formula  symmetry  method  result  experiment
CuAu-ordered CuInS2  P-4m2  LAK  formation energy -0.78 eV per atom  CuInS2 (I-42d): formation enthalpy -222 kJ/mol (give or take 0.034, from 902 to 1,110 K, by Knudsen-cell mass spectrometry)
PbSe3TeZn3  Pmm2, No. 25  r2SCANh  theoretical band gap 1.82 eV  -